Simulation summary

Fe3Pt2Ni (space group P4/mmm, tetragonal), (110) slab, 5.6-Å-thick slab by HISS -> work function 4.67 eV
MgRuO4 (space group Pnc2, orthorhombic) by optB86b-vdW -> density of states within about 0.4 eV of the Fermi level 0.645 states/eV per atom
Sc4FeAl3 (space group P4/mmm), (110) surface, 11.3 Å film by DFT (LDA) -> density of states within about 0.2 eV of the Fermi level 0.832 states/eV per atom
ZrNi2Si2 (space group I4/mmm, tetragonal), rhenium atom occupying a nickel lattice site, 1 out of 10 by BEEF-vdW -> density of states within about 0.4 eV of the Fermi level 0.544 states/eV per atom
Pt2Ni3 (space group I4/mmm, tetragonal) by DFT (r2SCAN) -> density of states within about 0.4 eV of the Fermi level 1.124 states/eV per atom, spin polarisation near the Fermi level -61.72 %, largest spin moment on one atom 0.856 μB
Y2TaNbO8 (space group P2, monoclinic) by DFT (PBEsol) -> volume 12.1 Å³ per atom
Y3NbRu4 (space group P4/mmm), (110) surface, 4.6 Å film by hybrid DFT (HSE06) (remark: doubtful: it includes the strain energy of another functional's geometry) -> surface energy 1.57 J/m²
BiIn3Te6, neutral In vacancy (5-fold site) in a sheet, 40-atom cell by DFT (LDA) (remark: doubtful: the cells may differ in a second way, such as a distortion that only some of them made, so their differences needn't come from the stated change) -> work function 4.46 eV
Sc2Hf2N3 (space group C2/m, monoclinic) by hybrid DFT (HSE06) (remark: doubtful: it includes the strain energy of another functional's geometry) -> formation energy -1.71 eV per atom
MnCo2Ge (space group I4/mmm, tetragonal) by hybrid DFT (HSE06) -> calculated band gap 0.00 eV [lab value: MnCo2Ge (L21 Heusler, Fm-3m): band gap = 0 eV (metallic, no gap)]
Sn4GeS5Se5 (space group Cm, monoclinic), sheet, 2-layer-thick film by vdW-DF3-opt1 (remark: doubtful) -> electron affinity 5.98 eV
Ta3MoAs3P (space group Cm, monoclinic) by DFT (r2SCAN) -> lattice constant a 12.03 Å, lattice constant b 3.372 Å, lattice constant c 6.836 Å
Pd2AgCuIn (space group R3m) by PET-OMAD-S (machine-learned potential) -> volume 15.7 Å³ per atom
LaCu3Ge2 (space group P63/mmc, hexagonal) by vdW-DF3-opt1 -> density of states within about 0.4 eV of the Fermi level 0.391 states/eV per atom
CsVI3 (space group P63/mmc, hexagonal), neutral vanadium vacancy, simulation box of 30 atoms by DFT (PBEsol) (remark: not the ground state) -> net spin moment of the cell 13 μB, largest spin moment on one atom 2.466 μB
Pt2NiCuAl2 (space group R3m, rhombohedral), neutral copper vacancy, simulation box of 24 atoms by DFT (r2SCAN) -> mean outward shift of the defect site's first shell of neighbours 0.001 Å, largest shift of a host atom 0.054 Å
Rh3NiZn4 (space group P4/mmm, tetragonal), silver atom occupying a rhodium lattice site (8-fold site), 1 out of 12 by DFT (PBEsol) (remark: doubtful) -> density of states within about 0.4 eV of the Fermi level 0.544 states/eV per atom
Ca3Zn2Cd2 (space group Immm) by LDA (VWN) -> calculated band gap 0.00 eV
majindeite (Mg2Mo3O8), tungsten atom occupying a molybdenum lattice site, 1 out of 6 by DFT (PBEsol) (remark: doubtful: this method may have relaxed the cell to another structure than the given one) -> substitution energy -0.02 eV
Nb5Cr4Fe (space group P4/mmm) by DFT (r2SCAN) -> net magnetic moment 0.30 μB per atom
HfMn3Pt12 (space group P4/mmm, tetragonal), neutral platinum vacancy (site 2 of 5), 32-site supercell, all Δμ = 0 relative to the elemental phases by DFT (PBEsol) -> formation energy 2.00 eV
Pd (palladium) (space group R-3m, rhombohedral), (0001) slab, 6.8-Å-thick slab by rVV10 -> density of states within about 0.2 eV of the Fermi level 2.570 states/eV per atom
In2Al3N5 (space group C2, monoclinic), (100) slab, 3.6-Å-thick slab by hybrid DFT (HSE06) -> calculated band gap 1.05 eV
CaPb2Br6 (space group C2/m), sheet, 1 layer by DFT (LDA) -> mean electron effective mass 0.40 electron masses
Hf2Ti4In3 (space group C2/m), neutral Hf-on-In antisite (next to 4 Hf, 2 In and 6 Ti), 27-atom cell by DFT (r2SCAN) -> mean outward shift of the defect site's first shell of neighbours -0.010 Å, largest shift of a host atom 0.077 Å
Ag2Cu3F8 (space group C2/m, monoclinic), (110) slab, 10.2-Å-thick slab by HSE12s -> largest spin moment on one atom 0.880 μB
InAlAsSb (space group R3m), neutral As vacancy (next to 3 Al and 1 In), 32-atom cell by DFT (r2SCAN) (remark: doubtful) -> net spin moment of the cell 0.106 μB, largest spin moment on one atom 0.006 μB
PdGaAl (space group I4mm, tetragonal), (100) slab, 10.0-Å-thick slab by DFT (r2SCAN) -> work function 4.48 eV
FeSb4 (space group C2) by rMGGAC -> calculated widest gap near the Fermi level 0.787 eV, calculated gap between filled and empty levels 0.787 eV
Au4Ag2Cd3 (space group C2/m) by DFT (r2SCAN) -> volume 18.3 Å³ per atom
beta-CoGa, beryllium atom occupying a cobalt lattice site, 1 out of 16 by DFT (PBEsol) -> lattice constant a 2.842 Å, mean distance from the doped site to its 8 nearest neighbours 2.471 Å, change in volume per atom 0.197 %
ZrTi2MoN2 (space group P2/m, monoclinic), boron atom occupying a nitrogen lattice site (next to 4 Ti and 2 Zr), 1 out of 8 by DFT (LDA) (remark: doubtful: it includes the strain energy of another functional's geometry) -> substitution energy 4.60 eV